Cd₃MnS₄ (space group No. 25) by PBE -> magnetic moment per atom 0.0 μB per atom
yavapaiite-type BaGeP₂O₈ by HSEsol -> computed bandgap energy 6.4 eV
ordered NiPdGe₀.₅Si₁.₅ (space group No. 6), on the lattice of Pt2Pd2GeSi3 by PBE -> DOS within ~0.2 eV of E_F 0.352 states/eV per atom
Cu₂CdHfO₄ (space group No. 12), +2% biaxial strain in the (001) plane by MACE-MPA-0 (machine-learned potential) -> strain energy 7.561 meV per atom, mean in-plane normal stress in the tension-positive convention 4.076 GPa
CoNi4Si10 (space group R-3m), -0.75% uniaxial strain along [0001] by GFN1-xTB (tight binding) -> strain energy 0.196 meV per atom, axial stress under uniaxial loading (tensile positive) -0.578 GPa
ordered Cd₀.₅Hg₀.₅S₀.₅Se₀.₅ (space group No. 156) by PET-OMat-S (machine-learned potential) -> mean atomic volume 28 Å3/atom
InGa2AlO6 (space group R3), +1% biaxial strain in the (0001) plane by PBE -> ε_⊥ (normal to the (0001) plane) -0.689 %
TlGeI₃ (space group No. 63) by LDA -> effective mass of electrons 0.27 m_e
NaNbCl₆ (sodium hexachloroniobate(V)), 2D sheet, -1.5% biaxial strain in its plane by PBEsol -> CBM depth below vacuum 5.3 eV
rock-salt lithium hydride by PBEsol -> mean electronic dielectric constant ε_∞ 4.716 [measured: electronic permittivity 3.6 (NaCl type, infrared reflectivity oscillator fit)]
GeTaCSn (space group P3m1) by LDA -> DOS within ~0.2 eV of E_F 0.460 states/eV per atom
La₂AlAs₃ (space group No. 187) by PBEsol -> density 5.770 g/cm3, average distance from each atom to its closest neighbor 2.903 Å, unit-cell parameter a 4.080 Å, unit cell dimension c 10.57 Å, La-site bond length averaged over the 6 nearest neighbours 3.025 Å
MgSn₅O₆, 2D sheet by PBE (remark: doubtful) -> CBM depth below vacuum 1.9 eV
Sc₂ZnAl (space group No. 123) by SevenNet-l3i5 (machine-learned potential) -> mean atomic volume 19 Å3/atom
YSbTe4 (space group P-6m2), at 4.5 GPa by PBEsol -> computed bandgap energy 0.0 eV
CuAu-ordered GaP₀.₅As₀.₅ by LDA -> harmonic average of the effective mass of holes over crystal directions 0.125 m_e
M'-type lutetium orthotantalate by PBEsol -> wavenumber of the lowest-lying optical phonon at the Brillouin zone centre (negative if imaginary) 99.97 cm^-1, mean electronic dielectric constant ε_∞ 4.835, directionally averaged long-wavelength refractive index 2.199 [measured: electronic permittivity 4.18 (M'-type fergusonite, P2/a, ceramic, 300 K, infrared reflectivity fit)]
tetragonal perovskite lead(II) titanate, at 16 GPa by PBE -> wavenumber of the lowest-lying optical phonon at the Brillouin zone centre (negative if imaginary) 20.97 cm^-1, mean electronic dielectric constant ε_∞ 8.076, directionally averaged long-wavelength refractive index 2.842 [measured: PbTiO3 (P4mm) at ambient pressure: electronic permittivity 6.25, refractive index 2.6977 (at 589 nm)]
ordered Sc₀.₇₅Al₀.₂₅N (space group No. 166), -1.5% uniaxial strain along [11-20], other dimensions held by PBE (remark: doubtful: the gap is so narrow that the bands may be inverted) -> effective mass of electrons 0.28 m_e
ordered Mg₀.₅Zn₀.₅O (space group No. 156), -3.6% biaxial strain in the (0001) plane by AM05 -> harmonic average of the effective mass of holes over crystal directions 0.848 m_e, strain energy 25.34 meV per atom, mean in-plane normal stress in the tension-positive convention -9.465 GPa
ordered In₀.₇₅Al₀.₂₅N (space group No. 12), +1% uniaxial strain along [010] by PBE -> mean atomic volume 12 Å3/atom
O3-lithium cobalt dioxide by PBEsol -> computed bandgap energy 1.0 eV
ScGe₂SbS₅ (space group No. 156) by rev-vdW-DF2 -> harmonic average of the effective mass of holes over crystal directions 1.258 m_e
ZrHfO4 (space group I-4m2) by MACE-MPA-0+D3(BJ) (machine-learned potential) -> mean atomic volume 14 Å3/atom